{"formula": "sodium tetrafluoroantimonate(III)", "sg": "P2_1/c", "xc": "r²SCAN+rVV10", "volume [Å^3/atom]": 14.7, "lab value": "volume = 15.89 Å³/atom (diffraction)"}
{"formula": "barium dysprosium bismuth oxide (Ba2DyBiO6)", "sg": "Fm-3m", "xc": "r2SCAN", "volume [Å^3/atom]": 15.9, "lab value": "volume = 15.81 Å³/atom (diffraction)"}
{"formula": "ruthenium iridium phosphide (Ru2Ir4P3)", "sg": "I-4m2", "xc": "r2SCAN", "volume [Å^3/atom]": 14.1}
{"formula": "cubic double perovskite PSN", "xc": "r2SCAN", "volume [Å^3/atom]": 13.4}